Calculated properties

We ran DFT (r2SCAN) on Hf₂ZrTiO₈ [Pmm2, no. 25] and found that its cell parameter a is 3.526 angstrom, its length of lattice vector b is 7.074 angstrom, its unit-cell edge length c is 5.205 angstrom, its crystal density is 7.983 g cm⁻³, its nearest-neighbor distance averaged over all atoms is 1.991 angstrom and its shortest Ti nearest-neighbour distance is 1.921 angstrom.
We ran DFT-PBE on Hf₂Si₂SO₇ [Cm, no. 8] (+3.6% shear deformation between [100] and [010]) and found that its strain-induced change in total energy is 2.438 meV per atom and its tangential stress is 1.720 GPa.
When Eu₂Cu₉Co₃As₇ [P6̄, no. 174] is calculated with PBE+U, the atomic volume is 15.3 A^3/atom.
We ran PET-MAD-S 1.6 (machine-learned potential) on TaNbP₂ [P6̄, no. 174] (remark: without LO-TO splitting) and found that its highest Γ-point phonon frequency is 418 cm^-1.
When Ta₇Fe₆B₂C₆ [P6/m, no. 175] is calculated with DFT-PBE, the maximum local spin moment is 0.780 μB.
When PTO [Pm3̄m, no. 221] (under 20 GPa) is calculated with DFT-PBE, the atomic volume is 11.4 A^3/atom. Experimentally, PbTiO3 (P4mm) at ambient pressure has a volume of 12.66 Å³/atom (90 K, diffraction).
We ran DFT (r2SCAN) on MgZnSn₄O₁₀ [Amm2, no. 38] and found that its electron effective mass m* is 0.27 m₀.
When monoclinic aluminium niobate (-4.5% (001) biaxial strain) is calculated with HSEsol, the calculated bandgap energy is 5.20 eV.
We ran DFT-PBE on SbAl2PAs2 [Cm] and found that its minimum optical phonon frequency ω_min at the Γ point (imaginary modes negative) is 74.72 cm^-1.
When GeCO₄ [Cc, no. 9] (lattice fixed to that of SnCO₄) is calculated with DFT-PBE, the nearest-neighbor distance averaged over all atoms is 1.540 angstrom and the avg. NN distance at the Ge site (5 neighbors) is 1.934 angstrom.
When ZnCd3O4 [P-43m] (+1% biaxial strain in the (001) plane, other dimensions held) is calculated with WC, the calculated bandgap energy is 0.00 eV. Experimentally, unstrained ZnCd3O4 (alloy, Fm-3m) has an optical gap of 2.8 eV.
When MoWO₅ [Amm2, no. 38] is calculated with DFT (LDA), the mean density of states in a window of roughly ±0.2 eV centred on E_F is 0.290 states/eV per atom.
When InScNAs [P3m1, no. 156] is calculated with DFT (LDA) (remark: without LO-TO splitting), the highest Γ-point phonon frequency is 482 cm^-1.
When In₃GaAl₂N₆ [P3m1, no. 156] is calculated with HSE06@PBE, the calculated bandgap energy is 1.64 eV.
When a sheet of tungsten telluride (in-plane ε_xx = ε_yy = +3%) is calculated with HSE06@PBE, the ionization energy is 4.86 eV.
We ran DFT (r2SCAN) on PtIn₂ [Fm3̄m, no. 225] and found that its atomic volume is 22.0 A^3/atom. In experiments on it, the volume is 21.37 Å³/atom (diffraction).